Calculated properties

Q: What does PW91 give for InAlO3 in R3c?
A: The V/N is 10.5 Å3/atom.

Task: estimate the r2SCAN result for the point defect Va_As^{×} (site 2 of 2) in Ga2PAs in Cm, no. 8 (vs. pure elements, 32 atoms/cell).
Answer: energy of formation 3.85 eV

Q: What does PBEsol give for the point defect B_C (site 2 of 3) in Zr8C3N5 in Cm, no. 8 (1-in-9 replacement)?
A: The density of states within about 0.4 eV of the Fermi energy is 0.280 states/eV per atom.

Q: What does PBEsol give for SnGeO4 in P-421m, no. 113?
A: The calculated largest gap near EF is 0.987 eV and the calculated HOMO-LUMO gap is 0.987 eV.

Q: What does PBEsol give for SnCdPAs(11-20) surface in R3m, no. 160 (film 8.5 angstroms in thickness)?
A: The ionization energy is 4.93 eV.

Task: estimate the PBE+D3(BJ) result for a sheet of YCl in R-3m (3 layers).
Answer: electron work function 4.77 eV

Task: estimate the LDA result for β-Ge3N4.
Answer: V/N 11.9 Å3/atom

Task: estimate the PBEsol result for fcc Pd(001) surface (film 13.8 angstroms in thickness) (remark: doubtful: it includes the strain energy of another functional's geometry).
Answer: surface energy per unit area 2.02 J/m^2
In experiments on Pd (fcc, Fm-3m), the mean surface energy is 2.1 J/m².

Task: estimate the PBEsol result for SnZrGe4Si2O16 in Cm, no. 8.
Answer: directionally averaged hole effective mass (harmonic mean) 1.455 mₑ and mixing enthalpy with respect to Pm SnGe2SiO8 and Pm ZrGe2SiO8 4.931 meV atom⁻¹

Task: estimate the MACE-MPA-0 (machine-learned potential) result for WMo2O9 in Cmmm, no. 65.
Answer: V/N 15.6 Å3/atom

Task: estimate the WC result for wurtzite BN.
Answer: calculated largest gap near EF 5.014 eV and calculated HOMO-LUMO gap 5.014 eV
In the lab, BN (hexagonal, P63/mmc) shows a band gap of 6.5 eV (approximate value).

Q: What does r2SCAN give for Hg substituting for Al (site 2 of 5) in GaAl5N5P in P3m1 (1 in 15)?
A: The density of states within about 0.4 eV of the Fermi energy is 0.027 states/eV per atom.

Q: What does MACE-MPA-0 (machine-learned potential) give for Li4Ti2SiGeO10 in P-4m2?
A: The V/N is 10.9 Å3/atom.

Q: What does MACE-MPA-0 (machine-learned potential) give for Pb2SnLa in P4/mmm, no. 123?
A: The V/N is 29.6 Å3/atom.

Q: What does MACE-MPA-0 (machine-learned potential) give for zinc-blende GaP?
A: The V/N is 20.9 Å3/atom.
Experimentally, GaP (F-43m) has a volume of 20.24 Å³/atom (diffraction).

Q: What does PBEsol give for cubic perovskite TiCaO3?
A: The Hill shear modulus is 111.0 GPa, the E_Hill is 278.8 GPa, the elastic tensor component C11 is 367.0 GPa, the elastic tensor component C12 is 101.7 GPa and the elastic tensor component C44 is 98.56 GPa.
Measurements on TiCaO3 (perovskite, Pnma) find a shear modulus of 104 GPa.